{"formula": "Na2CdSiS2Se2", "sg": "Fmm2", "xc": "r2SCAN-L", "remark": "doubtful: it includes the strain energy of another functional's geometry", "formation energy per atom [eV atom⁻¹]": -0.92}
{"formula": "TaCu", "sg": "Pmmn", "xc": "r2SCAN", "resistivity ρ at 300 K [uOhm cm]": 21.2}
{"formula": "In2MnCdF6", "sg": "Fm-3m", "xc": "PBEsol", "remark": "not the ground state", "total magnetic moment per atom [μ_B/atom]": 0.50}
{"formula": "delafossite copper aluminum oxide", "sg": "R-3m", "case": "(10-10)-plane biaxial strain: +1.5%", "experimental value": "unstrained CuAlO2 (delafossite 3R, R-3m): highest zone-centre phonon 773 cm⁻¹ (powder, 300 K, Raman spectroscopy)", "xc": "PBEsol", "remark": "without LO-TO splitting", "highest Γ-point phonon frequency [cm⁻¹]": 723}
{"formula": "ordered Sr0.5Ca1.5Rh3Mg", "sg": "R3m", "xc": "r2SCAN", "atomic volume [Å^3/atom]": 18.9}
{"formula": "enargite Cu3AsS4", "xc": "r2SCAN", "remark": "without LO-TO splitting", "highest Γ-point phonon frequency [cm⁻¹]": 348}
{"formula": "Mg2AgAlSe4", "sg": "I-42m", "xc": "PBEsol", "bulk modulus B0 [GPa]": 54}
{"formula": "AuGaTe2", "sg": "I-42d", "case": "[110] axis strained by +3.6%, remaining dimensions unchanged", "xc": "MACE-MPA-0 (machine-learned potential)", "elastic strain energy [meV per atom]": 8.333, "stress along the uniaxial loading direction (positive for tension) [GPa]": 2.317}
{"formula": "Li2Ga", "sg": "Cmcm", "case": "uniaxial strain ε = -1% along [010]", "xc": "r2SCAN", "electronic DOS in a window of about ±0.2 eV centered on the Fermi energy [states/eV per atom]": 0.212, "elastic strain energy [meV per atom]": 0.250, "stress along the uniaxial loading direction (positive for tension) [GPa]": -0.557}
{"formula": "MgMnCo2", "sg": "P4/mmm", "xc": "PET-OMat-S (machine-learned potential)", "bulk modulus B0 [GPa]": 129}
{"formula": "Al4P2AsSb", "sg": "Amm2", "xc": "HSE06", "theoretical lowest direct band-gap energy E_dir [eV]": 1.302}
{"formula": "yttrium orthoaluminate", "sg": "Pnma", "case": "(001)-plane biaxial strain: -1.6%", "xc": "HSE06", "theoretical band gap [eV]": 7.20}
{"formula": "NbVFe", "sg": "Imma", "case": "(010)-plane biaxial strain: +1.2%", "xc": "r2SCAN", "lowest Γ-point phonon frequency excluding acoustic modes (imaginary reported as negative) [cm⁻¹]": 93.61}
{"formula": "BaPtZnIn", "sg": "R3m", "case": "uniaxial strain ε = -0.75% along [0001]", "xc": "PET-OMAD-S (machine-learned potential)", "atomic volume [Å^3/atom]": 25.6}
{"formula": "ordered W0.75Mo0.25STe", "sg": "P3m1", "case": "(0001)-plane biaxial strain: -3%", "xc": "rVV10", "lowest Γ-point phonon frequency excluding acoustic modes (imaginary reported as negative) [cm⁻¹]": 14.88}
{"formula": "InAl3P3As", "sg": "Amm2", "xc": "LMBJ", "theoretical band gap [eV]": 1.54}
{"formula": "RuIrNiAl3", "sg": "P3m1", "xc": "BLYP", "atomic volume [Å^3/atom]": 13.7}
{"formula": "NiGeN2", "sg": "P63/mmc", "xc": "r2SCAN", "lowest Γ-point phonon frequency excluding acoustic modes (imaginary reported as negative) [cm⁻¹]": 65.18}
{"formula": "Al7P4Sb3", "sg": "R3m", "xc": "HSE06", "theoretical band gap [eV]": 0.85}
{"formula": "TaAu3", "sg": "Pmmn", "xc": "PET-OMat-S (machine-learned potential)", "lowest Γ-point phonon frequency excluding acoustic modes (imaginary reported as negative) [cm⁻¹]": 56.78}
{"formula": "Nb2IrPt5", "sg": "I4/mmm", "xc": "PBEsol", "atomic volume [Å^3/atom]": 15.3}
{"formula": "CoPt", "sg": "Pmma", "experimental value": "CoPt (P4/mmm): formation enthalpy -25 kJ/mol (thermochemical compilation)", "xc": "LDA", "remark": "not the ground state; doubtful: it includes the strain energy of another functional's geometry", "formation energy per atom [eV atom⁻¹]": 0.04}
{"formula": "Al6GaP3As4", "sg": "R3m", "xc": "GAM", "formation energy per atom [eV atom⁻¹]": 0.04}
{"formula": "ZrSe", "sg": "P63/mmc", "xc": "PBEsol", "atomic volume [Å^3/atom]": 19.3}